Calculated properties

Pt4S3Se4Te [No. 6], sheet, 1 layer; PBE+D3(BJ); theoretical band gap 0.3 eV
GaAl3PSb2As [Pm]; PBE+D4; formation energy from the elements -0.2 eV atom⁻¹
NiCoFe2(110) [No. 123], 3.6 Å film; GGA-PBE; E_vac − EF 4.7 eV
Sn2Ge3 [C2/m], (100) surface, 18.7 Å film, hydrogen-capped; GGA-PBEsol (remark: doubtful: it includes the strain energy of another functional's geometry); surface energy referenced to the bulk and molecular H2 0.435 J m⁻²
TiCrN2 [No. 166]; HSEsol (remark: doubtful); maximum site-projected spin moment 2.662 Bohr magnetons
NbTaO5 [No. 6], V(O)^{0} (site 3 of 5), 28-atom cell, from the pure elements; GGA-PBE; formation enthalpy 5.4 eV
rutile HfO2 [No. 136]; GGA-PBEsol; electron effective mass 0.73 m0
SnNbS4, sheet; GGA-PBE; mean density of states in a window of roughly ±0.4 eV centred on EF 0.356 states/eV per atom
Mo [Im-3m], (110) surface, 6.7 Å film; GGA-PBEsol; mean density of states in a window of roughly ±0.2 eV centred on EF 1.041 states/eV per atom
InAlN2 [Pmc21], (010) surface, 11.6 Å film; PBE0@PBE; theoretical lowest direct band-gap energy E_dir 2.754 eV; vs expt.: Al0.5In0.5N (alloy, wurtzite, P63mc): optical gap 2.56 eV (film, sputtered on sapphire, degenerate n-type 10^20-10^21 cm-3, Burstein-Moss shifted)
WTa, (100) film, about 8 Å thick, with Ti for the outermost Ta; GGA-PBE; mean nearest-neighbor separation 2.689 angstrom; height difference Δz between the highest and lowest atoms 6.290 angstrom; nearest-neighbour distance from a substitution site to the rest of the slab 2.721 angstrom
Ge3Si3N8 [C2], Al substituting for Si (site 1 of 2), 1 in 6; GGA-PBEsol; total spin moment ms of the cell 0.999 Bohr magnetons; maximum site-projected spin moment 0.066 Bohr magnetons
ZnMg4O5(100) [No. 12], 4.3 Å film; MACE-MPA-0 (machine-learned potential); surface formation energy 2.7 J m⁻²
rock-salt CdO(110), 8.5 Å film; DFT-LDA; surface formation energy 1.8 J m⁻²; vs expt.: CdO (Fm-3m): mean surface energy 0.5 J/m² (rough surface enthalpy from heat of dissolution of powder, heat of solution calorimetry)
Al5Co2(100) [No. 12], 4.2 Å film; GGA-PBE; surface formation energy 1.7 J m⁻²
Al2HgSe4 [No. 5]; PET-OMAD-S (machine-learned potential); volume 25 Å3/atom; vs expt.: Al2HgSe4 (I-4): volume 24.99 Å³/atom (diffraction)
BaSrZrSnO6 [F-43m]; GGA-PBEsol; εs 83
AgCo3 [No. 221]; EAM (force field); G_VRH 52.99 GPa; Young's modulus (Voigt–Reuss–Hill average) 143.2 GPa; highest Γ-point phonon frequency of the simulation cell 260.9 cm-1; mixing energy relative to Ag and Co in the Fm-3m structure 176.7 meV per atom; ν (Hill average) 0.351; speed of sound (longitudinal, polycrystalline) 5.014 km/s
V2Cl3Br3, S substituting for Cl in a sheet, 8.33% S; GGA-PBE; total spin moment ms of the cell 15 Bohr magnetons; maximum site-projected spin moment 1.763 Bohr magnetons
TaInO4 [No. 63]; GGA-PBEsol; formation energy from the elements -2.2 eV atom⁻¹
VNb5N3(010) [No. 8], 18.2 Å film; GGA-PBE; surface formation energy 2.7 J m⁻²
Nb3ZrPb2Ba2O12 [No. 107]; MACE-MPA-0 (machine-learned potential); formation energy from the elements -2.6 eV atom⁻¹
AlAuAsBr [No. 9]; HSE06@PBE; theoretical lowest direct band-gap energy E_dir 2.006 eV
GeSb2Te4 [No. 160]; rev-vdW-DF2; volume 31 Å3/atom
AlGaIn3P5(010) [No. 44], 6.0 Å film; r²SCAN; theoretical lowest direct band-gap energy E_dir 0.943 eV
scheelite-type WSrO4(001), 11.8 Å film; GGA-PBEsol; surface formation energy 0.5 J m⁻²
TaTiC(11-20) [No. 156], 7.6 Å film; GGA-PBEsol; surface formation energy 3.3 J m⁻²
alumotantite (TaAlO4), (010) facet, 5.6 Å film; GGA-PBEsol; mean nearest-neighbor separation 1.801 angstrom; z_max − z_min of the slab's atomic positions 4.388 angstrom; closest atom–atom distance 1.764 angstrom
wurtzite BP(10-10) [No. 186], 11.0 Å film; SCAN; electron affinity χ 4.5 eV
Fe, (111) film, about 8 Å thick, with Mn for the outermost Fe; GGA-PBE; net spin moment 2.8 μ_B/atom
SnZrS4 [No. 10], sheet, 2 layers; PET-OMat-S+D3(BJ) (machine-learned potential); cleavage energy Ecl 0.4 J m⁻²
SnSiGe2 [No. 6], V(Ge)^{0} (site 6 of 6), 24-atom cell, from the pure elements; r²SCAN (remark: doubtful: it includes the strain energy of another functional's geometry); formation enthalpy 1.8 eV